Simulation summary

FNSrZn (No. 129)
functional: DFT-PBEsol
C33: 157.4 GPa
C44: 13.46 GPa
Poisson's ratio (Voigt–Reuss–Hill average): 0.350
polycrystalline longitudinal elastic wave velocity vl: 4.745 km s⁻¹
vt (polycrystal): 2.281 km s⁻¹
Debye temperature ΘD from the average sound velocity: 317.4 K

PPbSeY (No. 123)
functional: DFT-PBE
C33: 148.3 GPa
C44: 23.31 GPa
Poisson's ratio (Voigt–Reuss–Hill average): 0.253
polycrystalline longitudinal elastic wave velocity vl: 4.263 km s⁻¹
vt (polycrystal): 2.451 km s⁻¹
Debye temperature ΘD from the average sound velocity: 273.2 K

trigonal Se
functional: PBE+D3(BJ)
remark: doubtful: it relaxed to a cell whose proportions differ from the given one's by over 8%
C33: 99.06 GPa
C44: 37.47 GPa
Poisson's ratio (Voigt–Reuss–Hill average): 0.221
expt.: C33 83.6 GPa (single crystal), C44 18.3 GPa (at room temperature, on a single crystal), Poisson's ratio 0.27 (from measured elastic constants, ultrasonic)

As2CdK4 (No. 166)
functional: DFT-PBEsol
C33: 38.47 GPa
C44: 4.94 GPa
Poisson's ratio (Voigt–Reuss–Hill average): 0.289
polycrystalline longitudinal elastic wave velocity vl: 3.158 km s⁻¹
vt (polycrystal): 1.719 km s⁻¹
Debye temperature ΘD from the average sound velocity: 170.5 K

Y2ScGaN4 (R3m)
functional: DFT-PBEsol
C33: 361.0 GPa
C44: 85.46 GPa
Poisson's ratio (Voigt–Reuss–Hill average): 0.311
polycrystalline longitudinal elastic wave velocity vl: 7.056 km s⁻¹
vt (polycrystal): 3.694 km s⁻¹
Debye temperature ΘD from the average sound velocity: 533.5 K

CdI4Pb (No. 156)
functional: r2SCAN+rVV10
C33: 21.68 GPa
C44: 5.86 GPa
Poisson's ratio (Voigt–Reuss–Hill average): 0.298

2H-NbSe2 (P63/mmc)
functional: vdW-DF-C09
C33: 57.04 GPa
C44: 6.78 GPa
Poisson's ratio (Voigt–Reuss–Hill average): 0.306
expt.: C33 42 GPa (inelastic neutron scattering), C44 19.5 GPa

Sc3InN4 (P4/mmm)
functional: RPBE
C33: 294.5 GPa
C44: 138.3 GPa
Poisson's ratio (Voigt–Reuss–Hill average): 0.212
polycrystalline longitudinal elastic wave velocity vl: 7.986 km s⁻¹
vt (polycrystal): 4.826 km s⁻¹
Debye temperature ΘD from the average sound velocity: 689.5 K

AlGaInP3 (No. 156), same cell size and shape as InGaAlAs3
functional: DFT-PBEsol
C33: 111.5 GPa
C44: 34.80 GPa
Poisson's ratio (Voigt–Reuss–Hill average): 0.168
polycrystalline longitudinal elastic wave velocity vl: 5.299 km s⁻¹
vt (polycrystal): 3.347 km s⁻¹
Debye temperature ΘD from the average sound velocity: 377.2 K

ordered Cs0.5K0.5F (No. 123)
functional: DFT-PBE
C33: 47.29 GPa
C44: 9.39 GPa

BInNSb (No. 156)
functional: DFT-PBEsol
C33: 228.5 GPa
C44: 28.81 GPa
Poisson's ratio (Voigt–Reuss–Hill average): 0.297
polycrystalline longitudinal elastic wave velocity vl: 4.982 km s⁻¹
vt (polycrystal): 2.679 km s⁻¹
Debye temperature ΘD from the average sound velocity: 345.3 K

SrAs2O6 (P-31m), on the lattice of CaAs2O6
functional: DFT-r2SCAN
C33: 195.6 GPa
C44: 79.47 GPa
Poisson's ratio (Voigt–Reuss–Hill average): 0.306
polycrystalline longitudinal elastic wave velocity vl: 7.307 km s⁻¹
vt (polycrystal): 3.866 km s⁻¹
Debye temperature ΘD from the average sound velocity: 569.4 K

MoS8TaW2 (No. 187)
functional: GFN1-xTB (tight binding)
C33: 88.81 GPa
C44: 7.89 GPa
Poisson's ratio (Voigt–Reuss–Hill average): 0.294

hexagonal diamond Si (No. 194)
functional: DFT-PBEsol
C33: 210.3 GPa
C44: 47.04 GPa
Poisson's ratio (Voigt–Reuss–Hill average): 0.235
calculated Vickers hardness (empirical relation): 9.103 GPa
polycrystalline longitudinal elastic wave velocity vl: 8.664 km s⁻¹
vt (polycrystal): 5.098 km s⁻¹
expt.: Si (Fd-3m): Poisson's ratio 0.223 (isotropic aggregate from single-crystal elastic data), longitudinal speed of sound 8490 m/s (typical value), transverse speed of sound 5.32 km/s (298 K, quasi-isotropic); Si (cubic, Fd-3m): Knoop hardness 1150 kgf/mm² (298 K)

ordered InP0.6Sb0.4 (No. 119)
functional: DFT-r2SCAN
C33: 80.75 GPa
C44: 35.56 GPa
Poisson's ratio (Voigt–Reuss–Hill average): 0.286
calculated Vickers hardness (empirical relation): 4.232 GPa
polycrystalline longitudinal elastic wave velocity vl: 4.256 km s⁻¹
vt (polycrystal): 2.330 km s⁻¹

C5Si4Ta (No. 160)
functional: GFN1-xTB (tight binding)
C33: 374.3 GPa
C44: 72.49 GPa